DFT results

When rock-salt ScBi (Fm-3m) is calculated with r2SCAN+rVV10, the volume is 26.8 Å³/atom. We ran r²SCAN on CaLaSb2 (R-3m) and found that its calculated electronic band gap is 0.00 eV. We ran r²SCAN on La2Hf3Te2 (I4/mmm) and found that its volume is 28.0 Å³/atom. When Sc2HfTaRu4 (R-3m) is calculated with r²SCAN, the heat of formation is -0.74 eV per atom. When CaPm30PtN30 (R-3) is calculated with r²SCAN, the density is 7.96 g/cm^3 and the energy relative to competing phases is 45 meV/atom. We ran a learned potential, on slabs that it relaxed and DFT didn't on CsBiHf2S6 (Pnma) and found that its average surface energy of the equilibrium crystal shape from slabs relaxed with a machine-learned potential rather than DFT is 0.40 J m-2, its area fraction of the dominant facet family in the Wulff shape (MLIP-relaxed slabs, no DFT relaxation) is 46 %, its Wulff shape flatness (MLIP-relaxed slabs, no DFT relaxation) is 1.33, its elongation of the equilibrium crystal shape from slabs relaxed with a machine-learned potential rather than DFT is 1.67 and its sphericity of the equilibrium crystal shape from slabs relaxed with a machine-learning potential rather than DFT is 0.84. When CaHf3O7 (R-3m) is calculated with r²SCAN, the compression modulus is 162 GPa. When CdInSbTe (Pmn2_1) is calculated with r2SCAN+rVV10, the compression modulus is 44 GPa. We ran r²SCAN on Ti4Au4N3 (P4/mmm) and found that its calculated electronic band gap is 0.00 eV. When Ba7Pb(O2)8 (I4/mmm) is calculated with HSE, the total magnetic moment per atom is 0.00 μB/atom. When ordered Sn0.7Ge0.3O2 (P2/c) is calculated with r²SCAN, the volume is 11.0 Å³/atom. We ran r²SCAN on Sr3MgGe5O14 (P321) and found that its energy gain upon hole self-trapping is 0.92 eV and its hole polaron level depth (ε_pol − E_VBM) is 2.50 eV. When the (310) surface of Ba3SnSi3Se (Cc) is calculated with r2SCAN+rVV10, the specific surface energy is 0.67 J m-2. We ran r2SCAN+rVV10 on Cs8(SH)4(SeH)3F (Pm) and found that its G is 9 GPa and its Young's modulus of elasticity is 22 GPa. When TiV2WO10 (Pc) is calculated with r²SCAN, the total magnetic moment per atom is 0.00 μB/atom. In experiments on TaO (Fm-3m), the volume is 10.81 Å³/atom (diffraction). We ran r²SCAN on TaO (Pm-3m) and found that its volume is 12.4 Å³/atom.